| crystal | space group | case | functional | remark | result | observed |
|---|---|---|---|---|---|---|
| ordered Hf0.5Ti0.5S1.5Se0.5 | Pm | +0.5% biaxial strain in the (100) plane | HSE06+D3 | - | theoretical Eg^dir 0.996 eV; E(ε) − E(0) 0.374 meV/atom; mean in-plane stress σ∥ (positive = tensile) 0.819 GPa | - |
| TiAg | P4/mmm | - | DFT (PBEsol) | - | V/N 16 Å³ per atom | volume = 17.17 Å³/atom (diffraction) |
| Rh1 Ta4 | I4/m | -3% biaxial strain in the (001) plane | PET-MAD-S 1.6 (machine-learned potential) | - | V/N 17 Å³ per atom | - |
| C10H4N4S4 | P2_1/c | at 2 GPa | r2SCAN+D3(BJ) | doubtful | directional harmonic mean hole mass ⟨1/mh*⟩⁻¹ 0.910 m₀ | - |
| Pb3TaTi2O9 | P-3m1 | - | DFT (PBEsol) | - | V/N 12 Å³ per atom | - |
| AlVCl4I2 | C2/m | - | hybrid DFT (HSE06) | doubtful: it includes the strain energy of another functional's geometry | enthalpy of formation -1.4 eV per atom | - |
| ordered Sc0.5Ga1.5NAs | Cm | at 3 GPa | OFR2 | - | density of states N(E) averaged over approximately EF ± 0.2 eV 0.077 states/eV per atom | - |
| Pb3 S1 Te2 | Immm | +3% biaxial strain in the (010) plane, other dimensions held | mTASK | doubtful | CBM effective mass 0.20 m₀ | - |